We ran rMS-RPBEl on ZrHf₂N in Cmmm, no. 65 and found that its atomic volume is 17.6 Å³ per atom.
When ScCuO2 (P63/mmc) is measured, the volume is 12.77 Å³/atom (50 K, diffraction). We ran rigid-ion Morse (force field) on 2H-ScCuO2 in P63/mmc and found that its atomic volume is 12.7 Å³ per atom.
When SrPdAs in P63/mmc is calculated with LDA, the atomic volume is 22.4 Å³ per atom.
When ZnCdMg₂O₄ in R3̄m, no. 166 (at 5 GPa) is calculated with N12, the atomic volume is 9.9 Å³ per atom.
We ran TM on Al₃GaN₄ in R3̄m, no. 166 (-3% biaxial strain in the (0001) plane) and found that its atomic volume is 8.1 Å³ per atom.
When Mo₂ReS₅Te in Cm, no. 8 is calculated with HSE06+D3(BJ), the atomic volume is 17.5 Å³ per atom.
When AuTa₂ in P4/nmm, no. 129 is calculated with PBEsol, the atomic volume is 17.3 Å³ per atom.
When PtRh₂Ru in I4̄m2, no. 119 (+0.5% uniaxial strain along [001]) is calculated with WC, the atomic volume is 13.9 Å³ per atom.